Calculated properties

Task: estimate the DFT (PBEsol) result for rutile SnO2 (+1.5% (001) biaxial strain).
Answer: m_h* (harmonic average over directions) 1.450 m_0, E(ε) − E(0) 4.530 meV atom⁻¹ and average in-plane stress (tensile positive) 4.054 GPa

Q: What does PET-OMAD-S (machine-learned potential) give for InGa3P4 (P-4m2)?
A: The Voigt–Reuss–Hill shear modulus is 38.36 GPa, the Young's modulus E in the Hill approximation is 98.14 GPa, the elastic stiffness constant C11 is 133.4 GPa, the elastic stiffness constant C12 is 30.98 GPa, the elastic stiffness constant C13 is 57.11 GPa and the elastic stiffness constant C33 is 109.5 GPa.

Task: estimate the DFT (PBEsol) result for TaGe3 (tantalum germanide) (I4/mmm).
Answer: heat of formation 0.18 eV per atom

Task: estimate the DFT (PBEsol) result for TaNbMoP3 (tantalum niobium molybdenum phosphide) (P3m1).
Answer: elastic stiffness constant C33 445.3 GPa, elastic stiffness constant C44 200.6 GPa, Drude ħω_p (rms average over x, y and z) 3.488 eV, intraband plasma frequency ω_p (E ∥ ab) 3.532 eV, unscreened plasma frequency along c 3.397 eV and ρ_0λ averaged over transport directions 17.88 10⁻¹⁶ Ω m²

Task: estimate the DFT (PBEsol) result for bcc Rb ((111)-plane biaxial strain: +2.4%, cell clamped out of plane).
Answer: DOS within ~0.2 eV of E_F 0.898 states/eV per atom, average Fermi velocity 7.362 10⁵ m/s, Drude ħω_p (rms average over x, y and z) 3.739 eV, intraband plasma frequency ω_p (E ∥ ab) 3.741 eV, unscreened plasma frequency along c 3.736 eV and ρ_0λ averaged over transport directions 25.69 10⁻¹⁶ Ω m²
As measured, unstrained Rb (Im-3m) has a plasma energy of 3.65 eV (from optical plasma edge, core polarisation neglected).

Q: What does rev-vdW-DF2 give for face-centered cubic Tc?
A: The volume per atom is 14.4 Å³ per atom.
Experimentally, Tc (P63/mmc) has a volume of 14.30 Å³/atom (diffraction).

Task: estimate the r2SCAN meta-GGA result for TaNbN2 (tantalum niobium nitride) (P4/mmm).
Answer: (ρλ)_c 5.164 10⁻¹⁶ Ω m²

Task: estimate the vdW-DF2 result for Pb2NH (R-3m).
Answer: elastic stiffness constant C13 25.64 GPa, elastic stiffness constant C33 52.88 GPa, elastic stiffness constant C44 18.12 GPa, VRH Poisson's ratio 0.290, longitudinal wave speed c_L in a polycrystal 2.781 km/s and transverse acoustic velocity v_T in polycrystalline form 1.512 km/s